First-principles data

formula & space group & system & experiment & functional & result \\
\hline
orthorhombic MoO3 & - & temperature: 300 & - & Boltzmann equation in r²SCAN+rVV10 & r²SCAN+rVV10 κl,avg at T = 300 K 7.9 W m⁻¹ K⁻¹; 300 K lattice thermal conductivity (LTC) in the lowest-κ direction from r2SCAN Boltzmann transport calculations 2.30 W m⁻¹ K⁻¹; κph anisotropy ratio (max/min, 300 K, r2SCAN-BTE) 5.19; average relative linewidth ⟨Γ/ω⟩ at 300 K from the r2SCAN phonon Boltzmann equation 2.01 %; wave-like tunneling fraction of the lattice thermal conductivity at 300 K from the Boltzmann transport equation with r2SCAN 3.60 % \\
RbYTe2 (10-10) & P6_3/mmc & - & - & r2SCAN & ionization energy 4.34 eV \\
CsGaOF2 (1 3 0) & Pbcm & - & - & r2SCAN & surface energy per unit area 0.24 J m⁻² \\
HgCdS2 & I-42d & - & - & r²SCAN+rVV10 & E_form -0.49 eV atom⁻¹ \\
V7Fe17Ga4Al4 & P4/mmm & - & - & r2SCAN & D_calc 7.57 g cm⁻³; decomposition energy ΔEd (compound minus competing phases) 36 meV/atom; cohesive energy 4.48 eV atom⁻¹; DOS(EF) 0.24 per eV per atom \\
MgAl2S4 & R-3m & - & - & rev-vdW-DF2 & E_form -1.26 eV atom⁻¹ \\
Si3B4O12 & C2 & - & - & r²SCAN+rVV10 & D_calc 2.44 g cm⁻³; decomposition energy ΔEd (compound minus competing phases) 31 meV/atom; cohesive energy 6.63 eV atom⁻¹ \\
Sr4Sb2Se & I-42d & - & - & r²SCAN+rVV10 & G 22 GPa; modulus of elasticity 54 GPa \\
TaNbMoSi6 & C222 & - & - & r2SCAN & D_calc 7.05 g cm⁻³; decomposition energy ΔEd (compound minus competing phases) 25 meV/atom; cohesive energy 5.78 eV atom⁻¹; DOS(EF) 0.31 per eV per atom \\
BaSnSeS2 & Pnma & - & - & HSE06+D3 & magnetization M 0.00 Bohr magnetons per atom \\
Mo(PO4)N & P4/n & - & - & r²SCAN+rVV10 & volume per atom 11.9 Å3/atom \\
MoAlB MAB phase & Cmcm & - & volume = 11.61 Å³/atom (diffraction) & r2SCAN & volume per atom 11.6 Å3/atom \\